Calculated properties

Within GFN1-xTB (tight binding), Ti3TeO5 in P31m (remark: doubtful: it relaxed to a cell whose proportions differ from the given one's by over 8%) is found to have a volume of 13.0 Å³/atom.
Within PBEsol, Cd3IrAu2 in P4/mmm (fixed Mg3IrAu2 cell) is found to have a density of states within about 0.2 eV of the Fermi level of 0.264 states/eV per atom, a Drude plasma energy (mean over directions) of 6.170 eV, a Drude plasma energy (in the basal plane) of 6.331 eV, a Drude plasma energy (along c) of 5.834 eV, a resistivity times mean free path, ρλ (mean over directions) of 12.83 10⁻¹⁶ Ω m² and a resistivity times mean free path, ρλ (in the basal plane) of 11.86 10⁻¹⁶ Ω m².
Within r2SCAN+SOC, TaV4W in F-43m is found to have a density of states within about 0.2 eV of the Fermi level of 0.349 states/eV per atom.
Within HSE06, MgZn3Ge2O8 in Cm is found to have a calculated band gap of 3.62 eV.
Within DD-r2SCANH, CdCu2SiS4 in Pmn21 (fixed MnCu2SiS4 cell) is found to have a calculated band gap of 2.55 eV. Experimentally, unstrained CdCu2SiS4 (Pmn21) has a band gap of 2.52 eV (powder, UV/Vis/NIR diffuse reflectance).
GaAl2N3 in Immm was studied in r2SCAN, where its lowest optical phonon at the zone centre (negative if imaginary) equals 204.3 cm⁻¹.
Within WC, TiAuCuZn in F-43m is found to have a density of states within about 0.2 eV of the Fermi level of 0.457 states/eV per atom and a mean Fermi velocity of 3.914 10⁵ m/s.
Within PBEsol, Ba2PI in R-3m is found to have an energy of formation of -1.53 eV/atom.
SrLa2ZnO5 in I4/mcm was studied in r2SCAN, where its density equals 6.361 g/cm³, its mean distance to the nearest neighbour equals 2.190 Å, its lattice constant a equals 6.840 Å, its lattice constant c equals 11.40 Å and its mean distance from Sr to its 10 nearest neighbours equals 2.897 Å.
Within r2SCAN, MgHg2ZnTe4 in P-4m2 is found to have a mean electron mass of 0.07 m_e.
Within PBEsol, HfZrGe2O8 in I-4m2 (+3% (100) biaxial strain, out-of-plane dimension fixed) (remark: without LO-TO splitting) is found to have a top optical phonon of 819 cm-1.
Within optB88-vdW, Nb3CuAu2Zn6 in Cmmm is found to have a volume of 15.4 Å³/atom.
Zn5S3SeTe in Imm2 was studied in Stillinger-Weber (force field), where its bulk modulus equals 89 GPa.
Within r2SCAN, Na2CdGeSe3S in Cm is found to have a static permittivity of 14.4.
ordered NbSe0.75S1.25 in Cm was studied in rVV10, where its bulk modulus equals 44 GPa.
Within r2SCAN+rVV10, MgPt2Co in C2/m is found to have a net moment of 0.58 μB/atom.
Within PBEsol, Cu4TiTe2S2 in Fmm2 is found to have a mean electron mass of 0.59 m_e.
Within HSE06, MgAu2Sn in Fm-3m is found to have a lowest optical phonon at the zone centre (negative if imaginary) of 57.16 cm⁻¹.
ZrCu2Sn in Fm-3m was studied in vdW-DF-C09 (remark: without LO-TO splitting), where its top optical phonon equals 186 cm-1.
LaCaCu2Ga2 in P-3m1 was studied in PBEsol (remark: without LO-TO splitting), where its top optical phonon equals 200 cm-1.
SrPt2SiAl in I-4m2 was studied in HSE06, where its energy of formation equals -0.99 eV/atom.
CdAt2 in P42/nmc was studied in r2SCAN+D3(BJ), where its mean electron mass equals 0.17 m_e.
cubic mercuric fluoride was studied in LDA (remark: doubtful: it includes the strain energy of another functional's geometry), where its energy of formation equals -1.61 eV/atom. As measured, it has a formation enthalpy of -405 kJ/mol (298 K).
LiScNiPb in F-43m was studied in PBEsol, where its volume equals 15.9 Å³/atom.
Within PBEsol, TaAu5 in P4/mmm is found to have a bulk modulus of 185 GPa.
Cd3Zn4S7 in R3m was studied in SevenNet-l3i5 (machine-learned potential), where its shear modulus (Hill average) equals 20.54 GPa, its Young's modulus (Hill average) equals 55.48 GPa, its elastic constant C11 equals 91.94 GPa, its elastic constant C12 equals 45.65 GPa, its elastic constant C13 equals 42.14 GPa and its elastic constant C33 equals 113.3 GPa.
Within PBEsol, MgZn2WO6 in R3 (remark: without LO-TO splitting) is found to have a top optical phonon of 811 cm-1.
NdHI2 in P63/mmc was studied in MS-PBEl (remark: doubtful: the cells may be in different spin or electronic states, so their differences needn't come from the stated change), where its calculated band gap equals 0.94 eV.
BaAu2PbTe4 in I222 was studied in HSE06, where its energy of formation equals -0.58 eV/atom.
Within r2SCAN, Cd2Sn2As2BiSb in C2 (+2.4% uniaxial deformation along [100]) is found to have a longest distance from Bi to its first shell of neighbours of 2.901 Å and a mean transverse strain of -0.779 %.
TaRuP in F-43m (on the lattice of TaRuAs) was studied in r2SCAN+rVV10, where its calculated smallest direct gap equals 1.387 eV.
Pt2AgCu5 in I4/mmm was studied in r2SCAN, where its density of states within about 0.2 eV of the Fermi level equals 0.341 states/eV per atom.